Calculated properties

## HfGe3O8 (Cmmm), -1.2% biaxial strain in the (001) plane
HSE06@PBE results
calculated smallest direct gap: 3.888 eV

## Sn4CdS2Te3 (I4mm, tetragonal), in the PbSn4S2Te3 lattice
r²SCAN results
density of states within about 0.2 eV of the Fermi level: 0.128 states/eV per atom

## orthorhombic PtSi, [100] axis strained uniaxially by +0.5%
MACE-MPA-0 (machine-learned potential) results
volume: 15 Å³/atom
expt.: unstrained PtSi (Pnma): volume 14.95 Å³/atom (diffraction)

## θ-Al2O3 (C2/m, monoclinic), (001)-plane biaxial strain: +1.6%, cell clamped out of plane
HSE06@PBE results
calculated band gap: 6.2 eV
expt.: unstrained Al2O3 (θ, C2/m): band gap 7.4 eV